Task: estimate the GGA-PBEsol result for ordered InP0.25As0.25Sb0.5 (space group Cm) ((001) plane strained biaxially by +3%).
Answer: V/N 31.6 A^3/atom

Task: estimate the DFT-LDA result for TmAgGe (space group P-62m) ((0001) plane strained biaxially by -3%).
Answer: strain component in the direction normal to (0001) 2.869 %

When unstrained FePd (alloy, Fm-3m) is measured, the saturation moment per atom is 1.685 μB (magnetic induction).
Task: estimate the DFT-LDA result for FePd (space group R-3m) (-3% biaxial (10-10) strain at constant perpendicular cell length).
Answer: net spin moment 1.52 μ_B/atom

Q: What does GGA-PBEsol give for ordered Sn0.5Ge0.5Se0.25Te0.75 (space group Cm) (-1% uniaxial deformation along [001])?
A: The computed minimum direct band gap is 0.439 eV.

Task: estimate the GGA-PBEsol result for ordered Hg0.25Mg0.75S0.5Se0.5 (space group P3m1) ((11-20) plane strained biaxially by -3%).
Answer: strain energy per atom 9.266 meV per atom and mean in-plane stress (negative in compression) -1.822 GPa

Experimentally, CdS (P63mc) has a band gap of 2.4 eV (greenockite).
Q: What does GW (G0W0@PBE) give for greenockite (CdS)?
A: The computed minimum direct band gap is 2.054 eV.

Q: What does PET-OMAD-S (machine-learned potential) give for Al3PAs2 (space group P3m1)?
A: The formation energy is -0.47 eV atom⁻¹.

Task: estimate the r²SCAN result for CaZn3O4 (space group Amm2) (-1% biaxial strain in the (010) plane).
Answer: longest O–neighbour distance in the first coordination sphere 2.250 Å and strain component in the direction normal to (010) 1.137 %